Computed values

Cs2CaCdP2 [P-4m2] by hybrid DFT (HSE06) -> calculated electronic band gap 1.8 eV
ThS [Fm-3m] by DFT (r2SCAN) -> bulk modulus 124 GPa [expt.: bulk modulus = 145 GPa (high-pressure X-ray diffraction)]
CaCd2F6 [P4_2/mnm] by DFT (r2SCAN) -> mean Bader charge on calcium atoms 1.69 e, mean Bader charge on cadmium atoms 1.52 e, mean Bader charge on fluorine atoms -0.79 e
Na6GaF12 [R-3] by DFT (r2SCAN) -> NN Ga–F separation 1.90 angstrom, distance between nearest fluorine atoms 1.98 angstrom, NN Na–F separation 2.24 angstrom
YAu2(SO4)4 [C2/m] by DFT (r2SCAN) -> VBM offset between the two spin channels 1.52 eV, absolute difference between majority- and minority-spin CBM energies 0.00 eV
Sr3Ni4In4 [I-43m] by DFT (r2SCAN) -> lightness in the CIE L*a*b* color space 78, color coordinate a* -2, colour coordinate b* 7, C* (CIELAB color) 7
DyTa7O19 [P-6c2] by DFT (r2SCAN) -> mean Bader charge on dysprosium atoms 2.30 e, mean Bader charge on tantalum atoms 3.08 e, mean Bader charge on oxygen atoms -1.25 e
MgSn [R-3m] by DFT (r2SCAN) -> Im ε_inter at ħω = 0.5 eV 2.5, Im ε_inter at ħω = 0.75 eV 4.7, Im ε_inter at ħω = 1 eV 7.5, Im ε_inter at ħω = 1.25 eV 5.4, Im ε_inter at ħω = 1.5 eV 16, Im ε_inter at ħω = 2 eV 22
Sn3AsTeS [P2_1/m] by hybrid DFT (HSE06) -> calculated E_g^SOC 0.00 eV
NaZnInCl4 [P2_1/m] by r2SCAN+rVV10 -> principal component of the electric field gradient at the sodium site -0.43 ×10²¹ V/m², Na-site field-gradient asymmetry parameter 0.85, absolute value of the nuclear quadrupole coupling constant of sodium 1.08 MHz, highest nuclear quadrupole resonance frequency of sodium 0.600 MHz, principal component of the electric field gradient at the zinc site -1.13 ×10²¹ V/m², Zn-site field-gradient asymmetry parameter 0.65
Mg3FeRh4 [Pmmm] by DFT (r2SCAN) -> bulk modulus 143 GPa
TiPd4Zn3 [I4/mmm] by DFT (r2SCAN) -> NN Pd–Zn separation 2.66 angstrom, NN Ti–Pd separation 2.67 angstrom